Calculated properties

1. theta-alumina, +2% biaxial strain parallel to (001): GGA-PBE a-axis lattice constant 12.17 angstrom, length of lattice vector b 3.000 angstrom, c lattice constant 5.626 angstrom, density 3.403 g/cm3, nearest-neighbor distance averaged over all atoms 1.812 angstrom, shortest O–X distance (X in the first shell) 1.772 angstrom [expt.: Al2O3 (C2/m): a = 11.795, b = 2.91, c = 5.621 Å (powder, diffraction structure refinement, on the paper's own axes); unstrained Al2O3 (θ, C2/m): density = 3600 kg/m³ (approximate value)]
2. TiNiGeSi (Pm, #6), -0.8% biaxial strain parallel to (001): GGA-PBEsol a-axis lattice constant 5.895 angstrom, length of lattice vector b 2.860 angstrom, c lattice constant 6.554 angstrom, density 6.231 g/cm3, nearest-neighbor distance averaged over all atoms 2.404 angstrom, shortest Ti–X distance (X in the first shell) 2.561 angstrom
3. NaLaSn₂O₆ (Fm3̄m, #225): r²SCAN a-axis lattice constant 8.064 angstrom, density 6.275 g/cm3, nearest-neighbor distance averaged over all atoms 2.183 angstrom, shortest Na–X distance (X in the first shell) 2.851 angstrom, maximum distance from Na to its first-shell neighbors 2.851 angstrom
4. B2NP (R3m), -2% biaxial strain in the (0001) plane: DFT-LDA a-axis lattice constant 2.818 angstrom, c lattice constant 14.42 angstrom, density 3.344 g/cm3, nearest-neighbor distance averaged over all atoms 1.659 angstrom, shortest P–X distance (X in the first shell) 1.818 angstrom, maximum distance from P to its first-shell neighbors 1.957 angstrom
5. ordered Hf₀.₂₅Zr₀.₅Ti₀.₂₅O₂ (I4̄2m, #121), +1.5% [110] uniaxial strain: r²SCAN a-axis lattice constant 5.031 angstrom, c lattice constant 10.40 angstrom, density 6.772 g/cm3, nearest-neighbor distance averaged over all atoms 1.980 angstrom, shortest Ti–X distance (X in the first shell) 1.844 angstrom, maximum distance from Ti to its first-shell neighbors 1.877 angstrom
6. α-gallium oxide: GGA-PBEsol a-axis lattice constant 5.006 angstrom, c lattice constant 13.46 angstrom, density 6.394 g/cm3, nearest-neighbor distance averaged over all atoms 1.932 angstrom [expt.: a = 4.979, c = 13.429 Å (α (corundum type), 297 K, X-ray diffraction), density = 6.46 g/cm³ (α)]
7. BaAl₂Si₂ (Pnma, #62), -2.25% biaxial strain parallel to (001): GGA-PBE a-axis lattice constant 9.867 angstrom, length of lattice vector b 4.166 angstrom, c lattice constant 11.04 angstrom, density 3.622 g/cm3, nearest-neighbor distance averaged over all atoms 2.662 angstrom, shortest Si–X distance (X in the first shell) 2.482 angstrom [expt.: BaAl2Si2 (Pnma): a = 10.07, b = 4.234, c = 10.866 Å (298 K, diffraction, on the paper's own axes)]
8. ordered ZnS₀.₂₅Se₀.₅Te₀.₂₅ (P3m1, #156), +0.8% biaxial strain parallel to (0001): r²SCAN a-axis lattice constant 4.064 angstrom, c lattice constant 13.19 angstrom, density 5.095 g/cm3, nearest-neighbor distance averaged over all atoms 2.441 angstrom, shortest Se–X distance (X in the first shell) 2.460 angstrom, maximum distance from Se to its first-shell neighbors 2.477 angstrom
9. Ca2YFe3O8 (P4/mmm): PBE+U a-axis lattice constant 3.843 angstrom, c lattice constant 11.84 angstrom
10. Hf₉Mn₄B (P6₃/mmc, #194): GGA-PBE a-axis lattice constant 8.230 angstrom, c lattice constant 8.296 angstrom
11. TiSi (titanium monosilicide) (Cmmm, #65), -0.5% biaxial strain parallel to (010): GGA-PBEsol a-axis lattice constant 3.608 angstrom, length of lattice vector b 4.143 angstrom, c lattice constant 3.775 angstrom, density 4.471 g/cm3, nearest-neighbor distance averaged over all atoms 2.611 angstrom, shortest Si–X distance (X in the first shell) 2.611 angstrom [expt.: unstrained TiSi (orthorhombic, Pnma): density = 4.34 g/cm³ (printed as specific gravity)]
12. WReS₄ (P2₁/m, #11), under 1 GPa: r²SCAN+D3(BJ) a-axis lattice constant 5.668 angstrom, length of lattice vector b 3.172 angstrom, c lattice constant 12.04 angstrom, density 7.705 g/cm3, nearest-neighbor distance averaged over all atoms 2.381 angstrom, shortest W–X distance (X in the first shell) 2.383 angstrom
13. CsCl-type ScRu: GGA-PBEsol a-axis lattice constant 3.169 angstrom, density 7.620 g/cm3, nearest-neighbor distance averaged over all atoms 2.744 angstrom, shortest Ru–X distance (X in the first shell) 2.744 angstrom, maximum distance from Ru to its first-shell neighbors 2.744 angstrom [expt.: a = 3.203 Å (CsCl type), density = 7.4 g/cm³ (B2)]
14. ordered WSe₁.₇₅Te₀.₂₅ (Cm, #8), +2.4% biaxial strain parallel to (100): PBE+D3(BJ) a-axis lattice constant 26.33 angstrom, length of lattice vector b 3.387 angstrom, c lattice constant 5.860 angstrom, density 9.227 g/cm3, nearest-neighbor distance averaged over all atoms 2.566 angstrom, shortest Te–X distance (X in the first shell) 2.719 angstrom
15. corundum-type titanium(III) oxide (R3̄c, #167): GGA-PBE a-axis lattice constant 5.105 angstrom, c lattice constant 14.02 angstrom, density 4.525 g/cm3, nearest-neighbor distance averaged over all atoms 2.022 angstrom, shortest O–X distance (X in the first shell) 2.022 angstrom, maximum distance from O to its first-shell neighbors 2.081 angstrom [expt.: a = 5.155, c = 13.61 Å (corundum), density = 4.574 g/cm³ (X-ray)]
16. GaAlP2 (R3m): GGA-PBE a-axis lattice constant 3.894 angstrom, c lattice constant 19.07 angstrom, density 3.156 g/cm3, nearest-neighbor distance averaged over all atoms 2.383 angstrom